First-principles data

PET-MAD-S 1.6 (machine-learned potential) run on trigonal TiSi2C3 (P3m1, trigonal) finished: V/N = 11 Å^3/atom
PET-OMat-S (machine-learned potential) run on rhombohedral InGaZnO4 (R3m, rhombohedral), -1.5% uniaxial strain along [0001] finished: V/N = 12 Å^3/atom
PET-OMAD-S (machine-learned potential) run on orthorhombic W3O8 (Cmmm, orthorhombic) finished: V/N = 11 Å^3/atom
r2SCAN run on cubic Ga3O4 (Fd-3m, cubic) finished: V/N = 11 Å^3/atom
GFN1-xTB (tight binding) run on hexagonal GaN (P-6m2, hexagonal) finished: V/N = 12 Å^3/atom; vs lab value: GaN (P63mc): volume 11.52 Å³/atom (diffraction)
PBEsol run on IrNiGeSi (Pmn21) finished: V/N = 14 Å^3/atom
PET-OMAD-S (machine-learned potential) run on monoclinic HfZrTi2Si8 (Cm, monoclinic), +0.8% biaxial strain in the (001) plane finished: V/N = 15 Å^3/atom
r2SCAN run on Zr2CSn MAX phase finished: V/N = 18 Å^3/atom
MACE-MPA-0 (machine-learned potential) run on tetragonal B12PbSn (P4/mmm, tetragonal), at 3 GPa finished: V/N = 10 Å^3/atom
rigid-ion Morse (force field) run on rhombohedral Al2O3 (R3m, rhombohedral), +1.2% uniaxial strain along [0001] finished: V/N = 9 Å^3/atom; vs lab value: unstrained Al2O3 (R-3c): volume 8.47 Å³/atom (diffraction)
PW91 run on monoclinic Li2NiZrO4 (C2/m, monoclinic), -1.6% uniaxial strain along [010] finished: V/N = 10 Å^3/atom
PBEsol run on hexagonal AgYO2 (P63/mmc, hexagonal) finished: V/N = 16 Å^3/atom